Relaxed structures from a DFT study of interstitial Mn in SrBi2Ta2O9 (Cmc21)

They can include metastable forms and reference structures, such as a clean host or a free molecule. Learned potentials proposed many of the starting structures, and made any amorphous part.

A periodic cell (Bi16MnO72Sr8Ta16, charge +1, atomic moments summing to 3.8 μB), relaxed in r2SCAN with forces of up to 0.14 eV/Å left:
113
Lattice="0 0 -11.1166 0 11.1055 -5.5583 12.5713 -2.7764 0" pbc="T T T"
O 10.436 8.38 -15.514
O 1.758 8.35 -15.402
O 6.331 8.472 -15.14
O 8.653 4.534 -14.107
O 0.036 6.694 -14.057
O 4.014 7.316 -14.081
Ta 10.525 4.169 -14.009
Ta 2.194 6.934 -14.005
Sr 0.032 9.698 -13.962
Bi 7.602 6.729 -13.552
Bi 5.084 9.531 -13.632
Bi 5.033 4.006 -13.547
O 10.502 2.673 -12.754
O 2.176 5.484 -12.708
O 10.475 8.231 -12.74
O 1.694 2.76 -12.646
O 10.892 5.479 -12.617
O 1.773 8.289 -12.627
O 6.287 5.467 -12.359
O 6.356 8.279 -12.385
O 6.333 2.734 -12.332
O 3.976 3.72 -11.358
O 8.644 6.519 -11.383
O 8.651 1.122 -11.274
O 0.049 4.406 -11.282
O 0.001 9.932 -11.314
Sr 0.023 1.376 -11.218
Ta 10.514 1.377 -11.223
Ta 2.131 4.134 -11.233
Sr 0.028 6.926 -11.248
Ta 10.49 6.915 -11.229
Ta 2.123 9.69 -11.233
O 3.977 9.367 -11.126
Bi 5.034 1.545 -10.776
Bi 7.538 4.299 -10.796
Bi 5.159 7.152 -10.756
Bi 7.635 -1.168 -10.703
O 10.535 2.853 -9.958
O 2.174 0.014 -9.907
O 1.727 2.786 -9.859
O 2.194 5.585 -9.926
O 1.668 8.341 -9.859
O 10.463 8.376 -9.946
O 10.888 0.027 -9.845
O 10.874 5.582 -9.834
O 6.596 8.339 -9.679
O 6.268 0.075 -9.557
O 6.305 2.843 -9.577
O 6.301 5.59 -9.55
O 3.977 1.755 -8.596
O 3.937 7.422 -8.554
O 8.655 -0.988 -8.484
O 0.034 1.115 -8.539
Ta 10.502 4.156 -8.451
O 8.638 4.427 -8.499
O 0.05 6.652 -8.542
Ta 2.034 6.91 -8.462
Sr 0.003 9.744 -8.458
Ta 10.504 -1.392 -8.446
Ta 2.126 1.392 -8.442
Sr 0.025 4.132 -8.436
Bi 4.086 9.61 -8.243
Mn 6.665 9.572 -8.129
Bi 7.573 1.275 -8.038
Bi 5.044 3.955 -7.98
Bi 7.689 6.594 -7.987
O 10.552 2.674 -7.197
O 2.149 5.477 -7.158
O 10.489 8.211 -7.172
O 2.153 -0.07 -7.144
O 10.935 -0.084 -7.058
O 1.731 2.72 -7.067
O 10.941 5.478 -7.074
O 1.658 8.272 -7.079
O 6.313 -0.091 -6.848
O 6.312 2.644 -6.787
O 6.315 5.406 -6.786
O 6.649 8.132 -6.684
O 3.905 9.368 -6.016
O 8.669 1.028 -5.898
O 3.985 3.759 -5.773
O 8.694 6.392 -5.754
Ta 10.52 1.367 -5.684
Ta 2.151 4.14 -5.666
O 0.03 4.378 -5.722
Ta 10.502 6.9 -5.662
O 0.017 9.94 -5.686
Sr 0.024 1.36 -5.645
Sr 0.032 6.895 -5.625
Ta 2.041 9.697 -5.642
Bi 7.667 -1.183 -5.477
Bi 5.217 7.116 -5.351
Bi 5.131 1.493 -5.191
Bi 7.596 4.299 -5.178
O 2.031 0.062 -4.371
O 10.48 2.841 -4.409
O 2.15 5.598 -4.372
O 10.825 0.034 -4.284
O 1.722 2.817 -4.284
O 10.932 5.58 -4.275
O 6.507 0.107 -4.103
O 6.315 2.852 -3.952
O 6.32 5.649 -4.039
O 12.543 -1.6 -2.972
O 3.96 1.676 -2.954
Ta 10.501 -1.392 -2.881
O 8.632 -1.069 -2.902
Ta 2.094 1.425 -2.895
Sr 0.011 4.177 -2.883
Bi 7.636 1.381 -2.391
O 10.877 -0.063 -1.485
O 1.977 0.003 -1.547
O 6.449 -0.042 -1.254

A periodic cell (Bi16MnO72Sr8Ta16, charge +3, atomic moments summing to 3.8 μB), relaxed in r2SCAN with forces of up to 0.14 eV/Å left:
113
Lattice="0 0 -11.1166 0 11.1055 -5.5583 12.5713 -2.7764 0" pbc="T T T"
O 10.392 8.465 -15.545
O 1.7 8.393 -15.403
O 6.33 8.373 -15.098
O 12.564 3.976 -14.082
O 8.587 4.52 -14.101
O 3.953 7.335 -14.139
Ta 10.443 4.201 -14.018
Ta 2.103 6.978 -13.996
Sr 0.004 9.727 -13.998
Bi 7.461 6.677 -13.563
Bi 5.068 9.523 -13.548
O 10.438 8.245 -12.781
O 10.448 2.706 -12.749
O 2.074 5.524 -12.707
O 1.774 2.763 -12.613
O 10.818 5.492 -12.602
O 1.724 8.317 -12.608
O 6.031 5.413 -12.505
O 6.007 2.739 -12.42
O 6.308 8.21 -12.318
O 8.613 1.024 -11.354
O 12.561 1.653 -11.264
O 8.631 6.544 -11.32
Ta 10.548 7.037 -11.256
O 12.519 7.167 -11.263
O 3.985 9.419 -11.269
Sr 0.03 1.411 -11.2
Ta 10.466 1.386 -11.24
O 3.944 3.964 -11.193
Ta 2.082 4.194 -11.206
Sr 0.013 6.962 -11.228
Ta 2.142 9.719 -11.218
Mn 5.911 4.145 -11.1
Bi 5.015 7.184 -10.767
Bi 7.564 -1.243 -10.746
Bi 4.926 1.29 -10.714
Bi 8.552 4.473 -10.676
O 10.369 2.931 -10
O 10.424 8.468 -9.974
O 2.116 0.076 -9.945
O 10.748 5.586 -9.878
O 2.06 5.658 -9.912
O 10.858 0.103 -9.819
O 1.715 2.83 -9.834
O 6.138 2.851 -9.76
O 6.249 5.5 -9.825
O 1.71 8.39 -9.835
O 6.244 0.022 -9.534
O 6.308 8.41 -9.532
O 8.665 4.576 -8.551
O 12.551 -1.621 -8.54
Ta 10.48 -1.326 -8.454
O 8.615 -0.958 -8.531
O 3.953 1.683 -8.508
O 12.54 3.947 -8.544
O 3.981 7.341 -8.491
Ta 2.085 1.404 -8.441
Sr 0.037 4.171 -8.42
Ta 2.151 6.986 -8.44
Sr 0.014 9.77 -8.427
Ta 10.615 4.174 -8.339
Bi 5.04 9.547 -7.984
Bi 7.631 1.153 -7.928
Bi 4.975 3.914 -7.943
Bi 7.543 6.779 -7.902
O 10.461 2.666 -7.201
O 2.088 5.517 -7.156
O 10.44 8.24 -7.222
O 2.039 -0.06 -7.144
O 1.707 2.746 -7.065
O 1.668 8.303 -7.064
O 10.885 -0.061 -7.041
O 10.906 5.508 -7.025
O 6.324 -0.129 -6.759
O 6.312 2.661 -6.817
O 6.25 5.437 -6.839
O 6.326 8.275 -6.747
O 8.61 6.58 -5.876
O 8.633 1.007 -5.826
O 3.949 3.784 -5.777
O 12.562 1.643 -5.746
Ta 2.095 4.172 -5.666
Ta 10.474 6.985 -5.651
O 12.54 7.218 -5.717
O 3.954 9.365 -5.75
Ta 2.097 9.716 -5.672
Sr 0.032 1.412 -5.635
Ta 10.499 1.374 -5.637
Sr 0.031 6.95 -5.584
Bi 5.037 1.426 -5.272
Bi 7.531 4.295 -5.283
Bi 7.57 -1.236 -5.154
Bi 4.992 7.151 -5.21
O 2.036 0.072 -4.381
O 10.458 2.877 -4.419
O 2.114 5.626 -4.369
O 10.873 0.072 -4.262
O 1.682 2.852 -4.28
O 10.814 5.644 -4.276
O 6.268 2.843 -4.101
O 6.224 5.577 -4.081
O 6.281 0.078 -3.982
O 3.936 1.732 -3.129
O 12.563 -1.591 -2.937
Ta 10.467 -1.34 -2.861
O 8.619 -0.903 -2.933
Ta 2.086 1.419 -2.894
Sr 0.017 4.213 -2.853
Bi 4.881 3.957 -2.823
Bi 7.51 1.232 -2.365
O 2.107 -0.05 -1.606
O 10.89 -0.041 -1.473
O 6.24 -0.06 -1.165

A periodic cell (Bi16MnO72Sr8Ta16, charge +7), relaxed in r2SCAN with forces of up to 0.39 eV/Å left:
113
Lattice="0 0 -11.1166 0 11.1055 -5.5583 12.5713 -2.7764 0" pbc="T T T"
O 10.449 8.468 -15.519
O 1.73 8.411 -15.399
O 6.373 8.336 -15.066
O 8.601 4.533 -14.201
O 3.978 7.328 -14.148
Ta 10.463 4.205 -14.017
O 0.011 6.763 -14.047
Ta 2.112 6.995 -13.985
Sr 0.019 9.744 -13.991
Bi 7.453 6.65 -13.558
Bi 5.065 9.476 -13.576
O 10.49 8.302 -12.761
O 10.432 2.734 -12.712
O 2.158 5.528 -12.701
O 1.919 2.797 -12.588
O 6.032 5.114 -12.578
O 10.776 5.525 -12.625
O 1.748 8.325 -12.597
O 5.535 2.819 -12.349
O 6.278 8.155 -12.319
O 8.606 6.61 -11.372
O 8.566 1.001 -11.328
O 0.017 4.44 -11.319
Ta 10.531 7.075 -11.275
O 12.519 7.136 -11.252
Sr 0.05 1.408 -11.201
Ta 10.375 1.387 -11.236
Mn 5.582 4.069 -11.152
Ta 1.886 4.242 -11.216
Sr 12.533 4.251 -11.217
O 3.984 9.319 -11.184
Ta 2.11 9.718 -11.2
O 4.017 4.413 -10.894
Bi 7.607 -1.291 -10.718
Bi 4.808 0.967 -10.727
Bi 8.621 4.52 -10.716
Bi 4.91 7.303 -10.746
O 6.345 5.283 -10.188
O 2.119 0.11 -9.957
O 6 2.858 -10.014
O 10.392 2.895 -9.967
O 10.633 5.54 -9.941
O 1.962 5.69 -9.912
O 10.451 8.456 -9.935
O 10.902 0.118 -9.841
O 1.786 2.873 -9.843
O 1.688 8.406 -9.818
O 6.245 -0.033 -9.526
O 6.322 8.365 -9.528
O 4.001 1.645 -8.588
O 8.615 4.556 -8.572
O 3.978 7.32 -8.575
Ta 10.517 -1.292 -8.468
O 8.642 -0.953 -8.536
O 0.036 1.204 -8.53
O 12.514 4.005 -8.494
Ta 2.11 1.411 -8.427
Sr 0.038 4.199 -8.394
Ta 2.13 6.995 -8.437
Sr 0.004 9.771 -8.418
Ta 10.57 4.166 -8.319
Bi 5.061 9.532 -7.99
Bi 7.666 1.115 -7.885
Bi 7.645 6.805 -7.776
Bi 4.925 3.926 -7.728
O 10.431 2.682 -7.164
O 2.112 5.53 -7.158
O 10.418 8.271 -7.192
O 2.082 -0.054 -7.128
O 10.904 -0.025 -7.052
O 1.8 2.765 -7.061
O 10.848 5.542 -7.041
O 1.745 8.327 -7.047
O 6.305 2.61 -6.807
O 6.255 5.462 -6.829
O 6.355 -0.198 -6.743
O 6.352 8.29 -6.719
O 8.624 0.979 -5.808
O 0.021 4.424 -5.756
O 8.605 6.602 -5.796
O 3.987 3.867 -5.717
Ta 2.04 4.203 -5.65
O 12.56 7.219 -5.737
O 4.02 9.546 -5.658
Ta 2.102 9.73 -5.663
Sr 0.052 1.415 -5.648
Ta 10.485 1.362 -5.63
Sr 0.033 6.978 -5.594
Ta 10.508 6.99 -5.629
Bi 5.087 1.316 -5.288
Bi 7.606 -1.348 -5.2
Bi 7.598 4.265 -5.227
Bi 5 7.16 -5.205
O 2.024 0.081 -4.376
O 10.495 2.849 -4.392
O 2.113 5.641 -4.358
O 10.897 0.057 -4.276
O 1.702 2.871 -4.268
O 10.856 5.638 -4.285
O 6.282 2.804 -4.098
O 6.197 5.564 -4.1
O 6.317 -0.006 -3.995
O 3.962 1.732 -3.193
Bi 4.778 3.966 -3.103
O 8.637 -0.847 -2.923
O 0.011 1.23 -2.874
Ta 2.114 1.419 -2.894
Sr 12.569 1.451 -2.892
Ta 10.516 -1.334 -2.844
Bi 7.592 1.071 -2.451
O 2.141 -0.026 -1.601
O 10.885 0 -1.471
O 6.248 -0.062 -1.182

A periodic cell (Bi36MnO162Sr18Ta36, charge +3, atomic moments summing to 3.8 μB), relaxed in r2SCAN:
253
Lattice="12.5713 8.3291 0 12.5713 -8.3291 0 0 0 -16.6749" pbc="T T T"
Bi 17.602 -1.256 -16.303
Bi 7.555 -1.224 -16.304
Bi 5.038 1.532 -16.309
Bi 20.103 1.542 -16.303
Bi 7.55 4.291 -16.295
Bi 17.582 4.341 -16.297
O 10.416 -2.689 -15.533
O 14.688 -2.706 -15.531
O 2.113 0.076 -15.521
O 23.018 0.082 -15.545
O 14.69 2.846 -15.518
O 10.46 2.854 -15.524
O 10.831 -5.493 -15.409
O 14.279 -5.505 -15.401
O 14.271 0.046 -15.4
O 10.878 0.051 -15.396
O 10.866 5.604 -15.392
O 14.269 5.604 -15.402
O 6.297 -2.689 -15.115
O 18.858 -2.702 -15.115
O 6.275 0.079 -15.106
O 18.863 0.083 -15.133
O 6.301 2.85 -15.111
O 18.841 2.865 -15.134
O 12.565 -7.178 -14.092
O 12.568 -1.644 -14.091
O 8.62 -1.002 -14.104
O 16.526 -1.021 -14.117
O 21.174 1.749 -14.121
O 3.96 1.767 -14.105
O 12.572 3.915 -14.084
O 8.626 4.543 -14.103
O 16.523 4.545 -14.126
Sr 12.565 -4.169 -13.99
Ta 10.469 -1.37 -14.007
Ta 14.671 -1.385 -14.017
Ta 2.113 1.397 -14.01
Sr 12.579 1.391 -13.985
Ta 23.029 1.397 -14.017
Ta 10.475 4.163 -14.003
Ta 14.674 4.173 -14.009
Sr 12.579 6.95 -13.981
Bi 17.597 1.19 -13.553
Bi 17.604 -4.362 -13.534
Bi 7.538 -4.336 -13.545
Bi 5.033 -1.555 -13.55
Bi 20.145 -1.587 -13.549
Bi 7.554 1.201 -13.529
O 10.448 -2.865 -12.754
O 23.023 -0.093 -12.76
O 14.683 -2.862 -12.746
O 2.122 -0.082 -12.741
O 10.446 2.684 -12.743
O 14.694 2.695 -12.735
O 10.851 -5.616 -12.627
O 14.275 -5.612 -12.627
O 10.876 -0.062 -12.615
O 14.276 -0.061 -12.624
O 10.881 5.488 -12.621
O 14.277 5.495 -12.623
O 18.884 -0.1 -12.36
O 18.85 2.664 -12.364
O 6.297 -2.871 -12.349
O 18.866 -2.88 -12.339
O 6.27 -0.095 -12.331
O 6.312 2.681 -12.328
O 8.61 -4.56 -11.336
O 16.531 -4.541 -11.331
O 12.562 -3.943 -11.313
O 3.956 -1.796 -11.325
O 21.195 -1.781 -11.349
O 8.626 0.973 -11.331
O 16.522 0.987 -11.292
O 12.562 1.634 -11.305
O 12.578 7.186 -11.308
Sr 12.57 -6.948 -11.225
Ta 10.461 -4.176 -11.244
Ta 14.678 -4.188 -11.246
Sr 12.577 -1.412 -11.219
Ta 10.471 1.37 -11.237
Ta 14.672 1.365 -11.234
Sr 12.579 4.152 -11.214
Ta 10.473 6.92 -11.244
Ta 14.675 6.924 -11.236
Bi 17.608 -1.305 -10.84
Bi 7.545 -1.23 -10.769
Bi 5.048 1.547 -10.764
Bi 20.11 1.546 -10.845
Bi 7.56 4.333 -10.764
Bi 17.569 4.37 -10.789
O 10.468 -2.69 -9.975
O 14.654 -2.718 -9.963
O 2.137 0.068 -9.956
O 23.028 0.08 -9.98
O 10.411 2.86 -9.965
O 14.282 -5.511 -9.854
O 14.682 2.837 -9.949
O 14.262 5.6 -9.851
O 10.859 -5.497 -9.846
O 14.247 0.046 -9.843
O 10.888 0.055 -9.838
O 10.875 5.607 -9.848
O 6.311 -2.73 -9.56
O 18.843 -2.708 -9.568
O 6.272 0.064 -9.556
O 18.851 0.062 -9.64
O 6.323 2.847 -9.557
O 18.806 2.798 -9.602
O 16.519 -1.029 -8.669
O 8.621 -1 -8.563
O 16.516 4.549 -8.588
O 12.584 -7.174 -8.537
Ta 10.469 -6.929 -8.486
Ta 14.68 -6.929 -8.467
Sr 12.586 -4.162 -8.474
O 12.583 -1.628 -8.489
Ta 10.466 -1.358 -8.475
Ta 14.668 -1.39 -8.47
O 3.963 1.783 -8.543
O 21.189 1.762 -8.498
O 12.554 3.924 -8.537
Ta 10.475 4.169 -8.472
Ta 14.672 4.184 -8.46
O 8.629 4.646 -8.515
Sr 12.582 6.958 -8.455
Sr 12.586 1.399 -8.43
Bi 17.484 1.17 -8.345
Bi 7.453 -4.411 -8.001
Bi 17.61 -4.382 -8.009
Bi 5.049 -1.562 -7.995
Bi 20.092 -1.594 -7.954
Bi 7.557 1.194 -7.986
O 10.426 -2.871 -7.214
O 14.709 -2.855 -7.178
O 2.1 -0.06 -7.173
O 23.029 -0.078 -7.195
O 10.445 2.699 -7.19
O 14.662 2.721 -7.171
O 10.875 -5.637 -7.055
O 14.286 -5.588 -7.071
O 10.863 -0.059 -7.063
O 14.364 -0.044 -7.062
O 10.905 5.492 -7.064
O 14.277 5.513 -7.069
O 18.62 2.659 -6.889
O 6.295 -2.873 -6.775
O 6.277 -0.089 -6.775
O 18.639 0.005 -6.82
O 6.324 2.691 -6.778
O 18.813 -2.847 -6.747
O 8.672 -4.648 -5.765
O 12.558 -3.912 -5.76
O 3.959 -1.724 -5.771
O 21.202 -1.741 -5.822
O 8.616 0.998 -5.771
O 12.579 1.606 -5.754
Sr 12.611 -6.962 -5.691
O 16.56 -4.514 -5.745
Ta 14.723 -4.191 -5.684
Ta 10.578 -4.108 -5.708
Sr 12.607 -1.354 -5.662
Ta 10.458 1.374 -5.679
Ta 14.666 1.394 -5.669
Sr 12.589 4.14 -5.652
Ta 10.5 6.874 -5.712
Ta 14.671 6.935 -5.677
O 12.57 7.186 -5.732
O 16.538 1.164 -5.636
Mn 18.509 1.406 -5.477
Bi 21.219 1.554 -5.269
Bi 17.511 -1.464 -5.162
Bi 7.545 -1.236 -5.191
Bi 5.08 1.526 -5.213
Bi 7.552 4.294 -5.182
Bi 17.511 4.432 -5.202
O 22.976 0.143 -4.49
O 10.451 -2.685 -4.426
O 14.669 -2.71 -4.417
O 2.111 0.083 -4.398
O 10.46 2.867 -4.418
O 14.626 2.868 -4.392
O 10.856 -5.527 -4.328
O 14.276 -5.507 -4.289
O 10.868 0.062 -4.282
O 14.292 0.052 -4.283
O 10.86 5.63 -4.27
O 14.288 5.605 -4.288
O 18.73 0.079 -4.173
O 18.677 2.74 -4.172
O 6.292 -2.711 -3.995
O 18.829 -2.733 -3.991
O 6.277 0.068 -3.997
O 6.333 2.835 -3.995
O 21.26 1.758 -3.135
O 12.553 -7.219 -3.003
O 12.57 -1.628 -2.993
O 16.527 -1.119 -2.998
O 8.62 -1.024 -2.999
O 3.984 1.744 -2.972
O 12.558 3.941 -2.957
O 8.619 4.552 -3.003
O 16.517 4.554 -2.988
Sr 12.593 -4.135 -2.875
Ta 10.472 -1.364 -2.892
Ta 14.657 -1.385 -2.894
Ta 2.155 1.4 -2.898
Sr 12.579 1.4 -2.876
Ta 10.478 4.164 -2.887
Ta 14.676 4.173 -2.886
Sr 12.604 6.905 -2.864
Ta 10.617 -6.946 -2.82
Bi 7.486 -4.369 -2.42
Bi 17.614 -4.367 -2.39
Bi 5.038 -1.567 -2.399
Bi 20.159 -1.617 -2.36
Bi 7.556 1.193 -2.405
Bi 17.543 1.155 -2.365
O 10.484 -2.868 -1.651
O 23.022 -0.113 -1.658
O 14.641 -2.875 -1.632
O 2.103 -0.078 -1.628
O 10.448 2.683 -1.631
O 14.69 2.691 -1.623
O 10.9 -5.622 -1.496
O 14.246 -5.624 -1.518
O 10.875 -0.062 -1.501
O 14.284 -0.065 -1.509
O 10.87 5.484 -1.496
O 14.267 5.496 -1.497
O 18.812 2.637 -1.264
O 6.313 -2.889 -1.22
O 18.864 -2.909 -1.207
O 6.28 -0.107 -1.207
O 18.87 -0.133 -1.244
O 6.315 2.66 -1.202
O 8.621 -4.549 -0.342
O 21.197 -1.771 -0.268
O 16.514 -4.556 -0.238
O 12.55 -3.934 -0.176
O 3.955 -1.772 -0.216
O 8.625 0.991 -0.209
O 16.521 0.985 -0.225
O 12.578 1.62 -0.195
O 12.562 7.183 -0.193
Ta 10.467 -4.152 -0.112
Ta 14.669 -4.185 -0.12
Sr 12.577 -1.401 -0.091
Ta 10.47 1.37 -0.11
Ta 14.666 1.371 -0.109
Sr 12.576 4.144 -0.087
Ta 10.489 6.905 -0.099
Ta 14.677 6.922 -0.113
Sr 12.6 -6.953 -0.038

A periodic cell (Bi36MnO162Sr18Ta36, charge +1, atomic moments summing to 3.8 μB), relaxed in r2SCAN:
253
Lattice="12.5713 8.3291 0 12.5713 -8.3291 0 0 0 -16.6749" pbc="T T T"
Bi 17.753 4.378 -16.441
Bi 17.582 -1.198 -16.312
Bi 20.139 1.541 -16.28
Bi 5.045 1.554 -16.327
Bi 7.53 4.351 -16.298
Bi 7.6 -1.164 -16.229
O 10.408 -2.691 -15.514
O 14.691 -2.698 -15.512
O 2.134 0.051 -15.492
O 23.007 0.088 -15.529
O 10.507 2.872 -15.517
O 14.677 2.857 -15.509
O 10.91 -5.496 -15.383
O 14.265 -5.508 -15.411
O 10.863 0.06 -15.397
O 14.265 0.058 -15.401
O 10.85 5.618 -15.396
O 14.301 5.605 -15.398
O 18.825 -2.675 -15.114
O 6.307 -2.625 -15.096
O 6.263 0.123 -15.094
O 18.853 0.095 -15.099
O 6.285 2.885 -15.124
O 18.87 2.902 -15.148
O 12.576 -7.203 -14.086
O 12.562 -1.631 -14.096
O 8.628 -0.973 -14.053
O 16.512 -0.988 -14.099
O 3.946 1.781 -14.136
O 21.201 1.785 -14.12
O 12.568 3.955 -14.061
O 8.613 4.54 -14.12
Ta 10.483 -6.923 -14.011
Ta 14.673 -6.922 -14.005
Sr 12.582 -4.15 -13.978
Ta 10.481 -1.37 -13.998
Ta 14.667 -1.369 -14.008
Sr 12.573 1.423 -13.987
Ta 10.468 4.182 -14.004
Ta 14.713 4.178 -14.001
O 16.537 4.563 -14.042
Sr 12.561 6.935 -13.96
Bi 7.546 -4.336 -13.538
Bi 17.581 -4.331 -13.547
Bi 5.016 -1.575 -13.53
Bi 20.092 -1.557 -13.529
Bi 7.534 1.245 -13.52
Bi 17.581 1.217 -13.531
O 10.465 -2.852 -12.736
O 14.678 -2.847 -12.735
O 2.124 -0.062 -12.722
O 23.024 -0.078 -12.743
O 10.444 2.695 -12.745
O 14.689 2.697 -12.739
O 10.879 -5.607 -12.616
O 14.266 -5.6 -12.623
O 14.252 -0.05 -12.619
O 10.889 -0.048 -12.612
O 10.851 5.503 -12.611
O 14.278 5.511 -12.618
O 18.843 2.689 -12.353
O 6.306 -2.858 -12.33
O 18.821 -2.862 -12.339
O 6.269 -0.083 -12.335
O 18.857 -0.083 -12.331
O 6.275 2.695 -12.342
O 8.621 -4.551 -11.339
O 16.511 -4.557 -11.333
O 12.572 -3.916 -11.294
O 3.951 -1.77 -11.302
O 21.176 -1.765 -11.326
O 8.617 1.01 -11.323
O 16.514 1.005 -11.34
O 12.57 1.647 -11.3
O 12.563 7.185 -11.299
Sr 12.571 -6.952 -11.204
Ta 10.466 -4.175 -11.228
Ta 14.665 -4.171 -11.225
Sr 12.567 -1.397 -11.201
Ta 23.025 -1.392 -11.232
Ta 10.469 1.381 -11.235
Ta 14.662 1.379 -11.233
Sr 12.573 4.171 -11.216
Ta 14.673 6.931 -11.23
Bi 7.531 -1.202 -10.804
Bi 17.585 -1.204 -10.751
Bi 4.994 1.579 -10.772
Bi 20.101 1.563 -10.77
Bi 17.586 4.333 -10.781
Bi 7.519 4.354 -10.761
O 10.442 -2.695 -9.959
O 14.7 -2.692 -9.959
O 23.011 0.088 -9.963
O 10.458 2.861 -9.966
O 14.689 2.856 -9.959
O 2.105 0.079 -9.949
O 10.872 -5.495 -9.841
O 14.262 -5.496 -9.838
O 10.871 0.062 -9.841
O 14.263 0.06 -9.841
O 10.861 5.615 -9.843
O 14.267 5.61 -9.839
O 6.278 -2.664 -9.594
O 18.827 -2.68 -9.556
O 6.241 0.073 -9.575
O 18.863 0.097 -9.554
O 6.276 2.865 -9.569
O 18.834 2.871 -9.577
O 3.942 1.776 -8.559
O 21.182 1.801 -8.557
O 8.604 4.535 -8.556
O 16.526 4.554 -8.578
O 12.559 -7.188 -8.515
Ta 10.462 -6.922 -8.455
O 12.571 -1.633 -8.537
Ta 10.462 -1.36 -8.457
Ta 14.659 -1.366 -8.455
O 8.617 -0.974 -8.525
O 16.51 -0.979 -8.543
O 12.577 3.947 -8.522
Ta 10.459 4.188 -8.468
Ta 14.677 4.182 -8.461
Ta 14.664 -6.925 -8.449
Sr 12.561 -4.149 -8.429
Sr 12.567 1.416 -8.438
Sr 12.566 6.949 -8.439
Bi 5.045 -1.543 -8.101
Bi 7.542 1.272 -8.057
Bi 7.564 -4.364 -8.003
Bi 17.573 -4.349 -7.96
Bi 20.098 -1.564 -7.981
Bi 17.588 1.22 -7.989
O 10.445 -2.835 -7.18
O 14.677 -2.846 -7.182
O 2.116 -0.073 -7.173
O 22.982 -0.067 -7.181
O 10.488 2.715 -7.192
O 14.673 2.702 -7.181
O 10.87 -5.598 -7.073
O 14.261 -5.6 -7.062
O 10.898 -0.049 -7.066
O 14.248 -0.046 -7.062
O 10.845 5.507 -7.075
O 14.302 5.513 -7.063
O 6.271 -0.068 -6.861
O 18.821 -2.858 -6.777
O 6.311 -2.8 -6.843
O 18.866 -0.074 -6.779
O 6.304 2.691 -6.782
O 18.836 2.711 -6.784
O 8.628 1.034 -5.911
O 8.612 -4.552 -5.835
O 16.513 -4.537 -5.784
O 21.17 -1.785 -5.773
O 16.513 0.993 -5.784
O 12.53 7.182 -5.78
Sr 12.551 -6.945 -5.666
Ta 10.456 -4.172 -5.683
Ta 14.669 -4.166 -5.683
O 12.553 -3.921 -5.748
Sr 12.555 -1.397 -5.653
Ta 23.026 -1.399 -5.685
Ta 10.471 1.389 -5.691
Ta 14.671 1.372 -5.683
O 12.556 1.633 -5.719
Sr 12.547 4.159 -5.696
Ta 14.653 6.93 -5.68
O 3.933 -1.729 -5.595
Bi 7.607 -1.185 -5.483
Bi 17.581 -1.22 -5.216
Bi 5.097 1.517 -5.179
Bi 20.09 1.538 -5.217
Bi 7.526 4.352 -5.215
Bi 17.699 4.377 -5.211
O 10.443 -2.704 -4.396
O 14.666 -2.692 -4.401
O 2.006 0.093 -4.403
O 23.012 0.063 -4.398
O 10.417 2.858 -4.41
O 14.701 2.853 -4.405
O 10.812 -5.496 -4.288
O 14.253 -5.477 -4.282
O 10.794 0.051 -4.284
O 14.262 0.056 -4.287
O 10.856 5.595 -4.288
O 14.184 5.6 -4.303
O 6.541 -2.738 -4.136
O 6.462 0.105 -4.098
O 18.814 -2.696 -4
O 18.862 0.066 -4.008
O 18.84 2.826 -3.986
O 6.298 2.873 -3.972
O 12.522 -7.146 -3.005
O 12.548 -1.608 -2.966
O 16.518 -1.014 -3.009
O 3.926 1.677 -2.998
O 21.169 1.701 -2.969
O 12.565 3.882 -2.992
O 8.59 4.519 -2.978
O 16.456 4.654 -3.021
Ta 10.48 -6.935 -2.893
Ta 14.63 -6.887 -2.909
Sr 12.543 -4.136 -2.89
Ta 10.465 -1.385 -2.888
Ta 14.67 -1.366 -2.897
O 8.605 -1.068 -2.885
Sr 12.541 1.363 -2.879
Ta 14.557 4.147 -2.914
Ta 10.432 4.185 -2.903
Sr 12.531 6.979 -2.899
Bi 4.051 -1.495 -2.687
Mn 6.634 -1.524 -2.562
Bi 7.675 -4.499 -2.401
Bi 17.59 -4.295 -2.423
Bi 20.076 -1.543 -2.433
Bi 17.594 1.207 -2.43
Bi 7.607 1.389 -2.374
O 10.46 -2.869 -1.617
O 14.668 -2.831 -1.614
O 23.054 -0.087 -1.619
O 1.951 0.012 -1.572
O 10.47 2.704 -1.635
O 14.698 2.711 -1.627
O 10.875 -5.605 -1.512
O 14.236 -5.558 -1.53
O 10.853 -0.052 -1.493
O 14.27 -0.041 -1.51
O 10.867 5.5 -1.508
O 14.183 5.505 -1.528
O 18.811 -2.855 -1.23
O 18.849 -0.107 -1.233
O 6.404 -0.022 -1.239
O 6.302 2.738 -1.221
O 18.851 2.653 -1.221
O 6.603 -2.94 -1.114
O 3.86 -1.728 -0.467
O 8.672 -4.672 -0.207
O 16.511 -4.551 -0.238
O 12.562 -3.911 -0.168
O 21.163 -1.753 -0.218
O 16.519 1.003 -0.221
O 8.627 1.133 -0.183
O 12.583 1.638 -0.201
Sr 12.57 -6.944 -0.1
Ta 10.492 -4.177 -0.1
Ta 14.669 -4.171 -0.116
Sr 12.573 -1.386 -0.095
Ta 23.002 -1.402 -0.111
Ta 10.487 1.39 -0.109
Ta 14.674 1.384 -0.111
Sr 12.55 4.152 -0.063
Ta 14.567 6.939 -0.093
O 12.557 7.171 -0.144
